SevenNet-0 (machine-learned potential) predicts that GdS [Fm-3m] (+3% biaxial strain in the (11-20) plane) has a volume of 23 Å³ per atom.
SevenNet-l3i5 (machine-learned potential) predicts that Ta2NbC3 [P-62m, #189] (at 4 GPa) has a volume of 12 Å³ per atom.
PBEsol gives CaMg4Y [P-6m2, #187] (-0.8% biaxial strain in the (0001) plane) a DOS near EF (about ±0.4 eV) of 0.835 states/eV per atom, an energy relative to the unstrained structure of 0.888 meV atom⁻¹ and an avg. in-plane stress (+ = tension) of -0.650 GPa.
PBEsol predicts that β-cobalt monoaluminide has a volumetric mass density of 6.358 g/cm³, a mean nearest-neighbour distance of 2.443 Å, a cell length a of 2.821 Å and a mean Co-site bond distance (CN = 8) of 2.443 Å. Measurements on it find a density of 6.14 g/cm³ (B2, from lattice parameters) and a = 2.86 Å (CsCl type).
r2SCAN predicts that Au2CoSiO4 [Pc] has a highest spin moment of any atom of 2.670 μ_B.
PBE+U gives KCrGe3O8 [P-1, #2] a cell length a of 7.794 Å, a cell length b of 7.819 Å and a lattice parameter c of 7.868 Å.
vdW-DF-C09 predicts that LiBrF6 [R-3, #148] (remark: doubtful: it relaxed to a cell whose proportions differ from the given one's by over 8%) has a lowest zone-center optical phonon frequency (negative if imaginary) of -47.58 cm⁻¹.
PET-MAD-S 1.6 (machine-learned potential) gives ordered Sn0.125Si0.875C [P3m1, #156] (+2.4% biaxial strain in the (0001) plane, other dimensions held) an energy relative to the unstrained structure of 20.30 meV atom⁻¹ and an avg. in-plane stress (+ = tension) of 11.76 GPa.
GFN1-xTB (tight binding) predicts that GeBi2Te4 [R-3m, #166] has a volume of 28 Å³ per atom. When it is measured, the volume is 29.61 Å³/atom (diffraction).
HSE03 predicts that an ultrathin sheet of ordered W0.5Mo0.5Se2 has a calculated lowest direct band-gap energy E_dir of 1.758 eV.
r2SCAN gives Ti3Cu2Ag [Pmmn, #59] a volume of 15 Å³ per atom.
SCAN gives NiAs-type TiSb [P63/mmc] (started as P63/mmc) a calculated bandgap energy of 0.0 eV.
PBEsol gives ordered SrGa1.5Al2.5 [P2, #3] (-1.2% uniaxial strain along [001]) a longest Ga bond length in the first coordination shell of 2.675 Å and a mean transverse strain ε_trans of 0.345 %.
PBE predicts that CaAg4PSb [R3m, #160] (on the lattice of SrAg4PSb) has a calculated bandgap energy of 0.0 eV.
TPSS gives ScPb2NbO6 [Pmm2, #25] (remark: doubtful) a hole effective mass (harmonic mean over directions) of 0.560 m₀.
PBEsol predicts that YAlSe3 [R-3c, #167] has a volume of 22 Å³ per atom.
LDA gives IrNiSi2 [Pmn2_1, #31] a DOS near EF (about ±0.2 eV) of 0.179 states/eV per atom.
Stillinger-Weber (force field) predicts that ordered CdS0.5Se0.5 [P3m1, #156] (at 0.5 GPa) (remark: without LO-TO splitting) has a highest Γ-point phonon frequency of 366 cm⁻¹.
PBE predicts that SmCoCu4Sn [Pnma, #62] has a volume of 16 Å³ per atom.
MACE-MPA-0 (machine-learned potential) predicts that SnSi2 [I4/mmm, #139] has a volume of 20 Å³ per atom.
PBEsol predicts that TaHfCN [R3m] has a volumetric mass density of 14.26 g/cm³, a mean nearest-neighbour distance of 2.219 Å, a cell length a of 3.163 Å, a lattice parameter c of 15.54 Å and a mean Hf-site bond distance (CN = 6) of 2.257 Å.
PBEsol predicts that Zn3GaAlO6 [R3m] (+1.5% uniaxial strain along [0001]) has a hole effective mass (harmonic mean over directions) of 1.071 m₀, an energy relative to the unstrained structure of 1.722 meV atom⁻¹ and a uniaxial stress σ (positive in tension) of 3.588 GPa.
PBE+U gives Rb3Ni2ZnF9 [P4/mmm, #123] a volume of 14 Å³ per atom.
r2SCAN predicts that ordered Ga0.75Al0.25N [Pm, #6] has a hole effective mass (harmonic mean over directions) of 0.634 m₀, a Voigt–Reuss–Hill shear modulus of 118.3 GPa, an E_Hill of 296.6 GPa, a ν_VRH of 0.254 and a hardness (Vickers, empirical estimate) of 17.86 GPa.